Simulation summary

## ScLiNa2Cl6 [Fm-3m]
hybrid DFT (HSE06) results
calculated band gap: 5.28 eV

## MnTi2SnO6 [R3], +2% biaxial strain in the (0001) plane
CHGNet 0.3.0 (machine-learned potential) results
strain energy Es: 6.510 meV atom⁻¹
average in-plane stress (tensile positive): 4.029 GPa

## Li8GeO6 [P63cm], uniaxial strain ∥ [1-100]: +0.5%
DFT (PBEsol) results
length of lattice vector a: 5.500 Å
unit-cell parameter c: 10.69 Å
theoretical density: 2.666 g/cm3
mean nearest-neighbour distance: 1.882 Å
min. Ge–1NN distance: 1.760 Å
distance from Ge to its farthest first-shell neighbor: 1.804 Å
experimental value: unstrained Li8GeO6 (P63cm): a = 5.501, c = 10.722 Å (diffraction)

## Ti2CN [R-3m], (0001) biaxial strain, ε = +2%
PET-OMAD-S (machine-learned potential) results
volume per atom: 9.8 Å3/atom

## WGeSi [Pm], (001) biaxial strain, ε = -1%
DFT (PBE) results
calculated band gap: 0.00 eV

## GeSiS2Se2 [C2], uniaxial strain ∥ [001]: +0.5%
mBJ results
effective mass of electrons: 0.57 m_e

## Pd3Co [Pm-3m], same cell size and shape as Pd3Ir
DFT (PBEsol) results
spin polarization near the Fermi level: -68.28 %
max. atomic spin moment ms: 2.076 μ_B
experimental value: unstrained Pd3Co (alloy, Fm-3m): ordered moment = 2 μB (for Co, neutron diffuse scattering)

## ordered Si0.5Ge0.5 [Pmna]
GFN1-xTB (tight binding) results
volume per atom: 23.0 Å3/atom

## Nb2HfCN2 [P-3m1]
DFT (PBEsol) results
DOS near EF (about ±0.2 eV): 0.376 states/eV per atom

## MgCs2H2F2 [I4/mmm]
GW (G0W0 from PBEsol) results
calculated minimum direct band gap: 6.234 eV

## Hf4AuMgAl6 [C2/m]
DFT (PBE) results
volume per atom: 17.8 Å3/atom

## AlInO3 [Cm], -3% biaxial strain in (001), no Poisson relaxation
DFT (PBEsol) results
average in-plane stress (tensile positive): -7.587 GPa

## ordered Hf0.5Ti0.5O2 [I-4m2]
DFT (PBEsol) results
volume per atom: 12.5 Å3/atom

## indium mononitride (InN) [P-6m2]
GFN1-xTB (tight binding) results
volume per atom: 15.3 Å3/atom
experimental value: InN (P63mc): volume = 15.39 Å³/atom (diffraction)

## nickel monoarsenide (NiAs) [Cmc21]
DFT (PBEsol) results
DOS near EF (about ±0.4 eV): 0.543 states/eV per atom

## VTaSe2S2, two-dimensional structure, same cell size and shape as TaSnSe2S2
DFT (PBEsol) results
remark: doubtful
WF: 5.33 eV

## PtCo2Fe3 [Cmmm]
DFT (PBE) results
theoretical density: 10.69 g/cm3
mean nearest-neighbour distance: 2.493 Å
length of lattice vector a: 3.939 Å
b: 11.66 Å
unit-cell parameter c: 3.253 Å
Pt-site bond length averaged over the 14 nearest neighbours: 2.727 Å

## HfSnS4 [P-3m1], same cell size and shape as SnPtS4
GW (G0W0 from PBEsol) results
calculated minimum direct band gap: 2.221 eV

## CuIr2P2I2 [F-43m]
DFT (PBE) results
remark: doubtful
DOS near EF (about ±0.4 eV): 0.500 states/eV per atom

## WSi [P-6m2]
DFT (PBEsol) results
volume per atom: 14.7 Å3/atom

## zirconium(I) chloride (ZrCl), two-dimensional structure
PET-OMAD-S (machine-learned potential) results
lowest optical phonon frequency at Γ (imaginary shown as negative): 83.60 1/cm

## Al4Te2SeS [P3m1], at 0.5 gigapascals
PBE+D3(BJ) results
remark: without LO-TO splitting
ω_max(Γ): 460 1/cm

## MgCdS2 [P3m1], on the lattice of MgCdSe2
DFT (PBE) results
remark: without LO-TO splitting
ω_max(Γ): 243 1/cm

## TiCo3 [I4/mmm]
DFT (PBEsol) results
DOS near EF (about ±0.2 eV): 1.277 states/eV per atom
average band velocity magnitude at EF: 2.140 10⁵ m/s
spin polarization near the Fermi level: -56.73 %
max. atomic spin moment ms: 1.138 μ_B
unscreened plasma energy averaged over polarisation directions: 4.396 eV
Drude ħω_p (ab-plane component): 4.350 eV

## 10H-ZnS [P63mc], started as P63mc
DFT (LDA) results
formation enthalpy: -0.91 eV/atom
experimental value: ZnS (F-43m): formation enthalpy = -206.1 kJ/mol, or -1.068 eV/atom

## nickel(IV) oxide (NiO2) [Cmcm]
PBE+D3(BJ) results
theoretical density: 5.388 g/cm3
mean nearest-neighbour distance: 1.852 Å
length of lattice vector a: 2.775 Å
b: 10.16 Å
unit-cell parameter c: 3.964 Å
Ni-site bond length averaged over the 4 nearest neighbours: 1.866 Å

## MnCo2Fe [C2/m]
WC results
net magnetization: 2.00 μ_B/atom

## HfZr2TaN4 [P3m1], -1.5% biaxial strain in the (0001) plane
PET-OMAD-S (machine-learned potential) results
volume per atom: 11.1 Å3/atom

## ZnSiPBi [R3m], at 2 gigapascals
DFT (PBE) results
relative volume change: -3.856 %

## IrPtCu6 [P-6m2]
PET-OMat-S (machine-learned potential) results
volume per atom: 12.7 Å3/atom

## Mg2Zn3O5 [I-4m2]
MACE-MPA-0+D3(BJ) (machine-learned potential) results
remark: without LO-TO splitting
ω_max(Γ): 599 1/cm

## SnSi11 [P3m1]
DFT (PBEsol) results
volume per atom: 21.1 Å3/atom